DFT results

1. ordered Ge0.5Sn0.5O [P4mm]: r2SCAN+rVV10 lowest optical phonon frequency at Γ (imaginary shown as negative) 56.97 cm⁻¹
2. AgAuCuSn [P3m1]: PBEsol formation energy per atom 0.14 eV per atom
3. LiCdC12 [P6/mmm]: PBEsol D(E) averaged from about 0.4 eV below to about 0.4 eV above EF 0.133 states/eV per atom
4. BiScO3 [R3m], 5 GPa: r2SCAN computed E_gap 3.32 eV
5. Cd3Mg3SSe5 [P3m1]: PBE Debye temperature derived from elastic moduli 213.1 K
6. Na2S3 [Cmc21]: PBEsol hole effective mass (harmonic mean over directions) 1.396 m0
7. B4N3P [R-3m], shear strain of +4.5% between the [1-100] and [11-20] directions: LDA electron band mass 0.67 m0
8. CsAu [Pm-3m], ε_[111] = -1.5%, uniaxial: LDA mean atomic volume 33.1 Å³ per atom; vs experiment: unstrained CsAu (Pm-3m): volume 38.71 Å³/atom (diffraction)
9. Zr4Nb2CN5 [Pm], (100) biaxial strain, ε∥ = +2%, ε⊥ = 0: PBE D(E) averaged from about 0.4 eV below to about 0.4 eV above EF 0.354 states/eV per atom
10. delafossite CuCrO2, 6 GPa: optB88-vdW (remark: doubtful: the cell isn't fully relaxed) D(E) averaged from about 0.2 eV below to about 0.2 eV above EF 0.672 states/eV per atom, Fermi velocity averaged over the Fermi surface 2.918 10⁵ m/s, spin polarisation near the Fermi level 15.85 %, maximum local spin moment 1.230 μ_B; vs experiment: CuCrO2 (R-3m) at ambient pressure: ordered moment 2.8 μB (single crystal, for Cr, 5 K, neutron diffraction)
11. BAl2As2Sb [Imm2]: SCAN (remark: doubtful: it includes the strain energy of another functional's geometry) formation energy per atom -0.20 eV per atom
12. Ba2Sn3 [Immm], biaxially strained by -0.8% in the (010) plane: PBEsol distance from Ba to its farthest first-shell neighbor 4.261 angstrom, lattice strain perpendicular to the (010) planes 0.687 %
13. SrNbSbS6 [P312], ε_[0001] = -3%, uniaxial: r2SCAN+rVV10+SOC (remark: doubtful) D(E) averaged from about 0.2 eV below to about 0.2 eV above EF 0.066 states/eV per atom
14. Sc2GaAl3N6 [C2/m], C2/m site ordering, fraction of unlike pairs = 57%: LAK computed E_gap 2.51 eV
15. PtNi3Si4 [Pm], biaxially strained by -1% in the (100) plane: PBE unit-cell parameter a 5.324 angstrom, lattice constant b 3.398 angstrom, length of lattice vector c 5.696 angstrom, crystal density 7.791 g/cm3, average nearest-neighbor distance 2.315 angstrom, minimum first-shell distance around Ni 2.258 angstrom
16. NbW3S8 [Pmm2], (010) biaxial strain, ε∥ = +3.6%, ε⊥ = 0: r2SCAN+D3(BJ) average nearest-neighbor distance 2.437 angstrom, minimum first-shell distance around S 2.417 angstrom, distance from S to its farthest first-shell neighbor 2.492 angstrom
17. ordered Sn0.25Si0.25Ge0.5 [R3m]: LDA unit-cell parameter a 4.087 angstrom, length of lattice vector c 40.18 angstrom, crystal density 5.007 g/cm3, average nearest-neighbor distance 2.458 angstrom, minimum first-shell distance around Ge 2.373 angstrom, distance from Ge to its farthest first-shell neighbor 2.625 angstrom
18. ordered InSe0.5S0.5 [P63mc]: LDA hole effective mass (harmonic mean over directions) 0.166 m0
19. KCuCl3 [Pm-3m], in the unit cell of KCdCl3: LAK magnetic moment 0.20 μB per atom
20. GeBi2Sb2Se7 [P3m1]: rev-vdW-DF2 unit-cell parameter a 4.094 angstrom, length of lattice vector c 22.35 angstrom, crystal density 6.585 g/cm3, average nearest-neighbor distance 2.859 angstrom, minimum first-shell distance around Sb 2.823 angstrom, distance from Sb to its farthest first-shell neighbor 3.023 angstrom
21. CuO [P42/mmc], biaxially strained by -4.5% in the (001) plane: r2SCAN D(E) averaged from about 0.2 eV below to about 0.2 eV above EF 0.586 states/eV per atom, Fermi velocity averaged over the Fermi surface 2.815 10⁵ m/s
22. ordered W0.5Mo0.5S2 [P-6m2], ε_[1-100] = -2%, uniaxial: PBE+D3(BJ) computed E_gap 0.83 eV; vs experiment: unstrained W0.5Mo0.5S2 (alloy, P63/mmc): band gap 1.4 eV (photoluminescence at ambient conditions)
23. alpha-Na2CO3, biaxially strained by +1.5% in the (0001) plane: PET-OMAD-S (machine-learned potential) strain energy Es 2.073 meV per atom, mean in-plane normal stress in the tension-positive convention 1.758 GPa
24. ZnN4H8Br2 [C2/m], biaxially strained by +1% in the (001) plane: HSE06@PBE computed minimum direct band gap 5.797 eV